Computed values

Task: estimate the PBE+D3(BJ) result for WMo3S6Se2 (space group Cm) (+4.5% biaxial strain in the (100) plane).
Answer: cell volume per atom 19.3 Å3/atom

Task: estimate the HSE06 result for a sheet of CdHgI4.
Answer: valence band maximum below the vacuum level 6.93 eV

Task: estimate the LDA result for Mg₂CaSb₂ (space group P3̄m1) (+1.5% biaxial strain in the (0001) plane, other dimensions held).
Answer: E(ε) − E(0) 4.561 meV per atom and direction-averaged in-plane stress σip (positive for tension) 1.731 GPa

As measured, SnO2 (P42/mnm) has a C33 of 449.6 GPa (cassiterite (rutile structure), 298 K), a C44 of 103.1 GPa (single crystal, 300 K), a Poisson's ratio of 0.29 (298 K), a longitudinal speed of sound of 6.91 km/s (rutile, polycrystal), a transverse speed of sound of 3.84 km/s (rutile) and a Debye temperature of 570 K.
Task: estimate the PBE result for cassiterite (tin dioxide).
Answer: elastic tensor component C33 376.2 GPa, elastic tensor component C44 84.61 GPa, isotropic Poisson ratio (VRH) 0.289, longitudinal wave velocity of the polycrystalline aggregate 6.545 km s⁻¹, vt (polycrystal) 3.564 km s⁻¹ and ΘD (elastic) 509.0 K

Q: What does MACE-MPA-0 (machine-learned potential) give for Mo₃Nb (space group Pm3̄m)?
A: The cell volume per atom is 17.1 Å3/atom.

Q: What does PBE0@PBE give for a sheet of AgBP₂S₆?
A: The calculated smallest direct gap is 3.035 eV.

When unstrained ZrSiS (tetragonal PbFCl-type, P4/nmm) is measured, the highest zone-centre phonon is 347 cm⁻¹ (single crystal, 300 K, Raman spectroscopy).
Q: What does PBE give for zirconium silicon sulfide (space group P4/nmm) (+1.2% biaxial strain in the (001) plane) (remark: without LO-TO splitting)?
A: The highest phonon wavenumber at q = 0 (without LO–TO splitting) is 338 1/cm.

Task: estimate the PBE result for WTaZrSi₆ (space group P2) (+0.75% uniaxial strain along [010]).
Answer: density of states within about 0.2 eV of the Fermi energy 0.305 states/eV per atom

Task: estimate the r²SCAN result for Ti₅PbBa₄O₁₅ (space group P4/mmm).
Answer: calculated smallest direct gap 2.307 eV

Task: estimate the r²SCAN result for Pt2Si (space group P63/mmc) (at 10 GPa).
Answer: density of states within about 0.2 eV of the Fermi energy 0.396 states/eV per atom

Q: What does PBE give for Pb₂SSe (space group R3̄m) (-1% uniaxial strain along [1-100])?
A: The cell volume per atom is 28.4 Å3/atom.

Task: estimate the PBE result for SnAu₆Ge (space group Pmm2).
Answer: density of states within about 0.2 eV of the Fermi energy 0.277 states/eV per atom

When VC (Fm-3m) is measured, the volume is 9.14 Å³/atom (diffraction).
Task: estimate the r²SCAN result for rock-salt VC (space group Fm-3m).
Answer: cell volume per atom 8.9 Å3/atom

Q: What does PBE+D4 give for HgBa (space group Pm3̄m) (+2% biaxial strain in the (001) plane, other dimensions held)?
A: The density of states within about 0.2 eV of the Fermi energy is 0.719 states/eV per atom, the mean magnitude of the group velocity on the Fermi surface is 6.455 10⁵ m/s and the direction-averaged in-plane stress σip (positive for tension) is 1.161 GPa.

Task: estimate the PBE result for NiCuAl (space group P3m1).
Answer: density of states at the Fermi level 0.513 states/eV per atom and mean magnitude of the group velocity on the Fermi surface 5.138 10⁵ m/s

Experiment gives BP (F-43m) a smallest direct gap of 4.25 eV (film, photo- and electroreflectance).
Q: What does HSE06@PBE give for wurtzite BP (space group P63mc)?
A: The calculated smallest direct gap is 3.601 eV.

Task: estimate the PBE result for SnAlMo₂Ti₄ (space group R3̄m).
Answer: a-axis lattice constant 4.541 angstrom, c-axis lattice parameter 22.31 angstrom, mass per unit volume 6.613 g/cm³ and average nearest-neighbor distance 2.733 angstrom

Q: What does PBE give for a sheet of Sb4S3Te3 (+0.5% biaxial strain in its plane)?
A: The average nearest-neighbor distance is 2.729 angstrom, the thickness t measured between outermost atomic centres is 7.400 angstrom, the minimum distance from Sb to its nearest neighbors is 2.516 angstrom and the maximum first-shell bond length around antimony is 3.226 angstrom.

Task: estimate the rev-vdW-DF2 result for Li₅PS₄Cl₂ (space group Amm2) (+1.5% uniaxial strain along [010]).
Answer: hole eff. mass (directional harmonic avg.) 1.500 m_0, E(ε) − E(0) 0.533 meV per atom and longitudinal stress in uniaxial tension (+) or compression (−) 0.640 GPa

Q: What does MACE-MPA-0 (machine-learned potential) give for AlCoMnNb (space group F4̄3m) (-1.5% biaxial strain in the (001) plane, other dimensions held)?
A: The E(ε) − E(0) is 8.010 meV per atom and the direction-averaged in-plane stress σip (positive for tension) is -6.768 GPa.

Q: What does HSE06@PBE give for a sheet of InS (+0.75% uniaxial strain in its plane, at right angles to a shortest lattice vector)?
A: The valence band maximum below the vacuum level is 6.89 eV.

Q: What does r²SCAN give for YGaIn₂N₄ (space group Pm)?
A: The cell volume per atom is 15.0 Å3/atom.

Q: What does MACE-MPA-0 (machine-learned potential) give for RuAlLa₂S₆ (space group P4/mmm)?
A: The formation energy is -1.12 eV atom⁻¹.

Q: What does PET-MAD-S 1.6 (machine-learned potential) give for WZrO₅ (space group Pm) (-3% biaxial strain in the (100) plane)?
A: The E(ε) − E(0) is 18.79 meV per atom and the direction-averaged in-plane stress σip (positive for tension) is -7.238 GPa.

In experiments on MnNbP (Pnma), a = 6.182, b = 3.557, c = 7.219 Å (single crystal, 293 K, single-crystal X-ray diffraction, on the paper's own axes).
Task: estimate the PBE result for MnNbP (space group Pnma).
Answer: a-axis lattice constant 6.163 angstrom, cell parameter along the b axis 3.580 angstrom, c-axis lattice parameter 7.145 angstrom, mass per unit volume 7.534 g/cm³ and average nearest-neighbor distance 2.393 angstrom

Task: estimate the LAK result for FeCoPtNi (space group Pmmm) (remark: doubtful: it includes the strain energy of another functional's geometry).
Answer: formation energy -0.24 eV atom⁻¹

In the lab, CdS (F-43m) shows a formation enthalpy of -147.6 kJ/mol (powder, 298 K, oxide melt drop solution calorimetry).
Task: estimate the LDA result for zinc-blende cadmium sulfide.
Answer: formation energy -0.68 eV atom⁻¹

Task: estimate the PBE result for AlCuNCl (space group R3m).
Answer: density of states within about 0.2 eV of the Fermi energy 0.551 states/eV per atom and mean magnitude of the group velocity on the Fermi surface 1.721 10⁵ m/s

Q: What does revPBE+U give for Sn₂LaNaO₆ (space group P4/mmm) (at 12 GPa)?
A: The bulk modulus is 194 GPa.

Task: estimate the PBEsol result for ZnCd₃S₂Se₂ (space group Cm).
Answer: conduction-band effective mass 0.09 m_0

Q: What does PBE+D3(BJ) give for Zr₃STe₅ (space group P3m1) (-3% biaxial strain in the (0001) plane)?
A: The cell volume per atom is 26.2 Å3/atom.

Measurements on ZrO2 (tetragonal, P42/nmc) find a smallest direct gap of 5.87 eV (film, nanostructure, 5 nm layers in Al2O3 nanolaminate, Al2O3 absorption subtracted, optical transmission and reflection).
Q: What does HSE06@PBE give for ZrO2 (space group P42/nmc) (+4.5% shear strain between [001] and [100])?
A: The calculated smallest direct gap is 6.175 eV.